Calculated properties

Compound & Symmetry & System & Theory & Remark & Result & experiment \\
\hline
SnBiSbTe₄ & R3m, rhombohedral & freestanding sheet, layer count 1 & HSE03 & doubtful & electron affinity (EA) 4.26 eV & - \\
Janus SnSSe & - & freestanding sheet, layer count 1 & r2SCAN+rVV10 & doubtful & electron affinity (EA) 5.37 eV & - \\
zinc-blende InP & - & P_In×, supercell of 32 atoms & PBE0@PBE & - & theoretical largest spacing between adjacent energy levels near the Fermi level 1.257 eV; theoretical energy separation between the highest filled and lowest empty states 1.257 eV & undoped InP (cubic (-43m), F-43m): band gap 1.35 eV \\
InAlGa₂O₆ & R3, rhombohedral & - & HSE06 & doubtful: it includes the strain energy of another functional's geometry & energy of mixing ΔE_mix (reference states: InGa₃O₆ and InAl₃O₆, both in space group R3) -1.999 meV/atom & - \\
ZrTiSe2Te2 & Pm & - & r²SCAN & - & density of states N(E) averaged over approximately EF ± 0.2 eV 0.255 states/eV per atom & - \\
BiSb₃S₃Te₃ & Cm, monoclinic & Pb_Sb (site 3 of 3), 1 in every 9 substituted & PBE+D3(BJ) & - & theoretical largest spacing between adjacent energy levels near the Fermi level 0.729 eV; theoretical energy separation between the highest filled and lowest empty states 0.000 eV & - \\
Hf₂Zr₄CN₅ & C2/m, monoclinic & - & SCAN & - & density of states N(E) averaged over approximately EF ± 0.4 eV 0.286 states/eV per atom & - \\
Ru₇Au & C2/c, monoclinic & intermediate defect pair & PET-OMat-S (machine-learned potential) & - & pair binding energy (negative = bound) -0.187 eV & - \\
(100) AlSb surface & I4̄m2, tetragonal & 10.9 Å thick layer & PW91 & doubtful: it includes the strain energy of another functional's geometry & specific surface energy 0.37 J/m2 & - \\
ordered Sn₀.₁₂₅Si₀.₃₇₅Ge₀.₅ & C2, monoclinic & Ga_Si (site 3 of 3), 1 in every 12 substituted & optB88-vdW & - & theoretical largest spacing between adjacent energy levels near the Fermi level 0.229 eV; theoretical energy separation between the highest filled and lowest empty states 0.000 eV & - \\
Bi-I & - & - & PET-MAD-S 1.6 (machine-learned potential) & - & V/N 36.8 Å³/atom & volume 35.38 Å³/atom (diffraction) \\
(110) MoNiSi surface & F4̄3m, cubic & 9.9 Å thick layer & PBE+rVV10L & - & net magnetic moment μ 0.31 μ_B/atom & - \\
Ba₃Si₄ & P4₂/mnm, tetragonal & Cs_Ba (site 2 of 3), 1 in every 12 substituted & r²SCAN & - & lattice parameter a 8.595 Å; c-axis lattice parameter 12.05 Å; ⟨dNN⟩ (dopant site, 8-fold coordination) 3.567 Å; change in cell volume per atom 1.581 % & - \\
(112̄0) Cd₃SSe₂ surface & P3̄m1, trigonal & 3.9 Å thick layer & RPBE & - & theoretical minimum direct energy gap 1.169 eV & - \\
PdNiSi2 & Pmc21 & (110) surface, 8.8 Å film & PBE & - & WF 4.68 eV & - \\
(101̄0) dhcp Pd surface & - & 7.1 Å thick layer & PBEsol & - & WF 5.36 eV & Pd (Fm-3m): work function 4.98 eV \\
Ag & - & thin film exposing the (001) face, about 12 Å thick, with gold in place of the outermost silver & LDA & - & theoretical electronic band gap 0.00 eV & - \\
W₂MoTeS₂Se₃ & - & freestanding sheet & PBE & doubtful & electron affinity (EA) 3.90 eV & - \\
GaVTe4 & P2/m & neutral V vacancy, 24-atom cell & PBE+D3(BJ) & - & average outward displacement of the defect's nearest neighbors 0.012 Å; maximum host-atom displacement Δr_max 0.269 Å & - \\
BiSbTe3 & P2/m & sheet, 1 layer & PBE+D3(BJ) & - & enthalpy of formation -0.08 eV/atom & - \\
(110) C49 ZrSi₂ surface & - & 10.7 Å thick layer & PBE & - & WF 3.11 eV & ZrSi2 (Cmcm): work function 3.8 eV (298 K) \\
calcite CaCO₃ & R3̄c, rhombohedral & - & r²SCAN & doubtful: it includes the strain energy of another functional's geometry & enthalpy of formation -2.44 eV/atom & formation enthalpy -1206.9 kJ/mol (298 K) \\
(110) LaTaN₂F₂ surface & Cmc2₁, orthorhombic & 3.7 Å thick layer & PBE & - & IP 5.48 eV & - \\
InSe & - & freestanding sheet & PBE+D3(BJ) & - & IP 5.97 eV & - \\
ordered InTe₀.₅Se₀.₅ & P6₃mc, hexagonal & freestanding sheet, layer count 1 & LDA+SOC & - & hole eff. mass (directional harmonic avg.) 0.168 m₀ & - \\
MoRuN2 & P63/mmc & (11-20) surface, 4.3 Å film & r2SCAN+rVV10 & doubtful: it includes the strain energy of another functional's geometry & specific surface energy 2.45 J/m2 & - \\
(100) VMoPt₄ surface & C2/m, monoclinic & 12.6 Å thick layer & MACE-MPA-0 (machine-learned potential) & - & specific surface energy 2.14 J/m2 & - \\
AsP & - & thin film exposing the (112̄0) face, ~9 Å thick & HSE06 & - & theoretical electronic band gap 0.57 eV & - \\
KNaBr₂F₈ & I422, tetragonal & Liᵢ×, supercell of 24 atoms & revPBE & - & net spin magnetization integrated over the cell 1 μB; maximum site-projected spin moment 0.278 μB & - \\
(110) ordered In₀.₅Ga₀.₅Se surface & P4/mmm, tetragonal & 11.5 Å thick layer & vdW-DF-C09 & - & theoretical electronic band gap 0.00 eV & - \\
Al₂CO & Ima2, orthorhombic & - & PBE & - & lattice parameter a 6.374 Å; length of lattice vector b 6.315 Å; c-axis lattice parameter 9.225 Å & - \\
(010) Fe₃Co surface & Immm, orthorhombic & 4.0 Å thick layer & PBEsol & - & theoretical electronic band gap 0.00 eV & - \\